Simulation summary

Calculations on CsBr₃(0 1 0) surface in Pnma, orthorhombic (13.1 Å film) with HSE yield a CBM depth below vacuum of 3.43 eV. In experiments on KTaN2 (Pbca), the band gap is 2.5 eV (powder, diffuse reflectance). With HSE, we obtain for KTaN₂ in I4̄2d, tetragonal a computed band gap of 3.67 eV. Calculations on NbW₃Mo₆(1 0 0) surface in P2₁/m, monoclinic (14.9 Å film) with HSEsol yield a WF of 3.50 eV. Calculations on Fe₂TlSe₂(1 0 0) surface in I4/mmm, tetragonal (3.6 Å film) with GGA-PBEsol yield a DOS within ~0.2 eV of E_F of 0.507 states/eV per atom, a spin polarisation near the Fermi level of 18.57 % and a largest atomic spin magnetic moment of 2.576 μB. Calculations on PtNi3Al4 in I4/mmm with HSEsol yield a DOS within ~0.4 eV of E_F of 0.297 states/eV per atom. With r²SCAN, we obtain for PbCO₂Cl(1 1 0) surface in C2/m, monoclinic (16.6 Å film) a CBM depth below vacuum of 3.31 eV. Calculations on ordered ZrIBr₀.₂₅Cl₀.₇₅ in P1, triclinic with r2SCAN+D3(BJ)-ATM (remark: doubtful) yield an electron band mass of 0.90 m_e. With HSE, we obtain for ordered Cs₀.₇₅K₀.₂₅VN₂ in P4̄m2, tetragonal an enthalpy of mixing ΔH_mix from the Fd3̄m end members CsVN₂ and KVN₂ of -1.949 meV atom⁻¹. With optB86b-vdW, we obtain for Ti₄N in Cmmm, orthorhombic a DOS within ~0.4 eV of E_F of 0.928 states/eV per atom. With GGA-PBEsol, we obtain for N substituting for O (site 2 of 3) in Sr2TiPbO6 in P21/c (1 in 24) a net spin magnetization integrated over the cell of 1 μB and a largest atomic spin magnetic moment of 0.629 μB. With r²SCAN, we obtain for the (010) surface of Mg2Si in Pnma (4.2 Å film) a mean nearest-neighbour (NN) spacing of 2.598 Å, a slab thickness d between the centres of the outermost atoms of 2.276 Å and a shortest nearest-neighbor distance of 2.588 Å. Calculations on Rb₂LiCrBr₆(101̄0) surface in P3̄m1, trigonal (6.3 Å film) with r²SCAN yield a magnetic moment per atom of 0.30 μB per atom. Calculations on VCr₆ in C2/m, monoclinic with BEEF-vdW yield a DOS within ~0.4 eV of E_F of 0.686 states/eV per atom. Calculations on Ta₂WV₃C₆ in P1̄, triclinic with GGA-PBEsol yield a unit cell dimension a of 3.034 Å, a b-axis length of 5.208 Å and a c lattice constant of 7.989 Å. With r2SCAN+SOC, we obtain for a neutral vacant Na site in RbNa₂Cu₃P₂ in R3̄m, rhombohedral (32-atom cell, from the pure elements) (remark: doubtful: it includes the strain energy of another functional's geometry) an E_form of 1.67 eV. Calculations on vanadium substituting for W (site 3 of 3) in TaW₆ in I4/mmm, tetragonal (1 in 30) with GGA-PBEsol yield a DOS within ~0.4 eV of E_F of 0.395 states/eV per atom.